Computed values

formula & space group & system & observed & theory & remark & result \\
\hline
Li$_{3}$UO$_{4}$ & I4/mmm & [100] axis strained by +3%, remaining dimensions unchanged & - & DFT-PBEsol & - & maximum atom-resolved spin moment 0.781 Bohr magnetons; strain-induced change in total energy 6.194 meV per atom; uniaxial stress (+ tensile, − compressive) 6.075 GPa \\
rhombohedral BiFeO3 & R3c & -2% biaxial strain in the (10-10) plane & unstrained BiFeO3 (rhombohedrally distorted perovskite, R3c): ordered moment = 4.11 μB (single crystal, for Fe) & r2SCAN+rVV10 & - & maximum atom-resolved spin moment 3.857 Bohr magnetons; strain-induced change in total energy 5.042 meV per atom; mean in-plane normal stress in the tension-positive convention -3.424 GPa \\
Ba$_{2}$OsBiO$_{6}$ & R-3 & uniaxial [1-100] strain of -0.75% & - & rev-vdW-DF2 & not the ground state & maximum atom-resolved spin moment 1.990 Bohr magnetons \\
SrRuTeO6 & P312 & - & - & DFT (LDA) & - & maximum atom-resolved spin moment 1.399 Bohr magnetons \\
LaMnSbO$_{6}$ & P312 & biaxial ε$_{∥}$ = -3%, (10-10) plane & - & B3PW91 & - & maximum atom-resolved spin moment 2.867 Bohr magnetons \\
Cs2MoBr5 & P4/mmm & - & - & DFT (r2SCAN) & not the ground state; doubtful: two programs disagree under PBEsol & maximum atom-resolved spin moment 2.382 Bohr magnetons \\
CrCu$_{2}$ScN & P4/mmm & - & - & DFT (r2SCAN) & doubtful: a reported test of magnetic order or of stability may not show what is said of it & maximum atom-resolved spin moment 2.612 Bohr magnetons \\
K$_{2}$MnCl$_{4}$Br$_{2}$ & I4/mmm & biaxial ε$_{∥}$ = +1.2%, (001) plane & - & DFT-PBEsol & - & maximum atom-resolved spin moment 2.824 Bohr magnetons; strain-induced change in total energy 0.468 meV per atom; mean in-plane normal stress in the tension-positive convention 0.232 GPa \\
Cu$_{2}$FeBr$_{4}$ & I-42m & - & - & LDA+U & - & maximum atom-resolved spin moment 3.679 Bohr magnetons \\
Mn$_{3}$HgTe$_{4}$ & P1 & uniaxial [010] strain of +3% & - & HSE12s & - & maximum atom-resolved spin moment 4.727 Bohr magnetons; strain-induced change in total energy 4.643 meV per atom; uniaxial stress (+ tensile, − compressive) 1.498 GPa \\
CoPt$_{3}$O$_{6}$ & Cmmm & - & - & hybrid DFT (HSE06) & not the ground state & maximum atom-resolved spin moment 2.743 Bohr magnetons \\
TiV$_{2}$MoO$_{6}$ & R3 & - & - & revTPSS & doubtful & maximum atom-resolved spin moment 1.775 Bohr magnetons \\
CoBa$_{2}$I$_{6}$ & C2/m & - & - & DFT (LDA) & - & maximum atom-resolved spin moment 2.251 Bohr magnetons \\
BaSrCrTaO$_{6}$ & F-43m & - & - & HSE12 & not the ground state & maximum atom-resolved spin moment 2.598 Bohr magnetons \\
Cs2KMoBr6 & Fm-3m & - & - & hybrid DFT (HSE06) & - & maximum atom-resolved spin moment 2.427 Bohr magnetons \\
LiLu$_{2}$RuO$_{6}$ & P2$_{1}$/c & - & - & PBEsol+SOC & - & maximum atom-resolved spin moment 1.895 Bohr magnetons; largest single-atom μ$_{orb}$ (magnitude) 0.024 Bohr magnetons \\
pyrochlore Lu2V2O7 & Fd-3m & at 9 GPa & Lu2V2O7 (Fd-3m) at ambient pressure: ordered moment = 0.95 μB (powder, for V, 5 K, SQUID saturation moment per V) & hybrid DFT (HSE06) & - & maximum atom-resolved spin moment 0.867 Bohr magnetons \\
LaY$_{5}$Mo$_{2}$O$_{12}$ & P1 & - & - & hybrid DFT (HSE06) & - & maximum atom-resolved spin moment 1.988 Bohr magnetons; E$_{mix}$ (ref. Y$_{3}$MoO$_{6}$ and La$_{3}$MoO$_{6}$, both R-3) 6.910 meV per atom \\
KErPo2 & P6_3/mmc & - & - & hybrid DFT (HSE06) & - & maximum atom-resolved spin moment 3.017 Bohr magnetons \\
AcCuF6 & C2/m & - & - & SCAN+rVV10 & - & maximum atom-resolved spin moment 1.205 Bohr magnetons \\
CaVZnF$_{6}$ & P312 & +3.6% biaxial strain parallel to (0001), zero out-of-plane strain & - & DFT-PBEsol & - & maximum atom-resolved spin moment 2.377 Bohr magnetons; strain-induced change in total energy 19.15 meV per atom; mean in-plane normal stress in the tension-positive convention 6.054 GPa \\
Cu$_{2}$MnTiS$_{2}$Se$_{2}$ & Fmm2 & - & - & DFT (r2SCAN) & not the ground state & maximum atom-resolved spin moment 4.294 Bohr magnetons \\
CaFeO$_{4}$ & I-4 & in the CaRuO$_{4}$ lattice & - & r2SCAN+rVV10 & - & maximum atom-resolved spin moment 1.325 Bohr magnetons \\
ErWO$_{4}$ & Cmmm & - & - & hybrid DFT (HSE06) & - & maximum atom-resolved spin moment 2.959 Bohr magnetons \\